rhombohedral AlIn4P3As2 in No. 160, (11-20)-oriented surface, 8.3 Å film by DFT (PBE) -> calculated min. direct gap 1.327 eV
monoclinic Pd2PtIrSi4 in No. 6, neutral O_i defect, 32-atom cell, from the pure elements by vdW-DF2 (remark: doubtful: it includes the strain energy of another functional's geometry) -> energy of formation -0.52 eV
trigonal PtRhO4 in No. 156, F_O defect (site 2 of 4), 1 in 16 by PBE+D3(BJ) -> ΔE_sub 0.49 eV
rhombohedral La2SbBi in No. 166 by DFT-LDA -> density of states within about 0.4 eV of the Fermi energy 0.194 states/eV per atom
CdBe3S3Se in P3m1, Sb substituting for S (site 1 of 3), 1 in 12 by DFT (PBEsol) -> ΔE_sub 3.12 eV
orthorhombic AuAgTe in No. 63 by DFT (PBEsol) -> atomic volume 24.5 Å³/atom
paratellurite (tellurium dioxide), (001)-oriented surface, 5.6 Å film by DFT (PBEsol) -> average nearest-neighbor distance 1.907 angstrom, height difference between the highest and lowest nuclei in the film 4.042 angstrom, smallest interatomic separation 1.848 angstrom
wurtzite AlN in P63mc, (10-10) surface, 16.1 Å film by HSE06@PBE -> calculated min. direct gap 4.181 eV; vs observed: bulk AlN (wurtzite, P63mc): band gap = 6.2 eV (300 K, direct)
cubic Ni2Th in No. 227 by vdW-DF-cx -> density of states within about 0.4 eV of the Fermi energy 1.031 states/eV per atom
orthorhombic Ni3Co2Si10 in No. 71 by AM05 -> density of states within about 0.4 eV of the Fermi energy 0.164 states/eV per atom
rhombohedral AlBiScLaO6 in No. 146 by B3LYP -> calculated electronic band gap 3.97 eV
rutile germanium dioxide in No. 136, neutral v_Ge defect, 48-atom cell, Ge-rich by PET-OMat-S (machine-learned potential) -> energy of formation 11.23 eV
trigonal Nb2SrBa3O9 in No. 164, Mo_Nb defect, 1 in 4 by DFT (PBE) -> lattice constant a 5.998 angstrom, cell length c 7.713 angstrom, mean distance between the dopant and its 3 nearest neighbours 1.890 angstrom, relative change in volume per atom -0.829 %
trigonal Al2Co in No. 164 by DFT (PBE) -> density of states within about 0.4 eV of the Fermi energy 0.628 states/eV per atom, spin polarization P close to the Fermi level -18.87 %, largest local magnetic moment (spin contribution) 0.602 μB
rock-salt LiCl in Fm-3m, (110) surface, 14.6 Å film by PBE+D3(BJ) -> calculated min. direct gap 5.192 eV; vs observed: bulk LiCl (Fm-3m): band gap = 9.4 eV
2H-silver, (0001)-oriented surface, 12.0 Å film by DFT (PBEsol) -> calculated electronic band gap 0.00 eV; vs observed: bulk Ag (phase not stated): band gap = 0 eV (a metal, no gap)
trigonal SnTiS3Se in No. 156, Nb_Sn defect, 1 in 4 by PBE+D3(BJ) -> lattice constant a 3.548 angstrom, cell length c 11.58 angstrom, mean distance between the dopant and its 6 nearest neighbours 2.475 angstrom, relative change in volume per atom -1.064 %
diamond cubic Si in Fd-3m, (111) surface, 18.9 Å film, hydrogen-capped by HSE06 hybrid DFT -> calculated min. direct gap 2.295 eV; vs observed: bulk Si (Fd-3m): smallest direct gap = 3.4 eV (298 K, at Γ)
LiPt7 in Fm-3m, Ag substituting for Pt (next to 2 Li and 10 Pt), 1 in 28 by DFT (PBE) -> ΔE_sub 0.52 eV
trigonal Ru2CaBa3O9 in No. 164, neutral v_Ru defect, 30-atom cell by DFT (PBE) -> density of states within about 0.4 eV of the Fermi energy 0.611 states/eV per atom
Mg2PtSi in P63/mmc, Cu substituting for Pt, 1 in 8 by r2SCAN meta-GGA (remark: doubtful: it includes the strain energy of another functional's geometry) -> ΔE_sub 2.79 eV
monoclinic NiCo3MoV in No. 5 by DFT (PBE) -> average distance from Ni to its 12 nearest neighbors 2.554 angstrom, average distance from Co to its 12 nearest neighbors 2.551 angstrom
Ga3AlN2P2 in Cm, neutral Al vacancy, 32-atom cell by DFT (PBEsol) (remark: doubtful: the moment doesn't fit the electron count, so bands are partly filled on this k-mesh) -> calculated width of the largest electronic gap close to EF 0.486 eV, calculated E_LUMO − E_HOMO 0.000 eV
GeSiO4 in P21/c, (001) surface, 7.1 Å film by DFT (PBE) -> average nearest-neighbor distance 1.709 angstrom, height difference between the highest and lowest nuclei in the film 6.587 angstrom, smallest interatomic separation 1.632 angstrom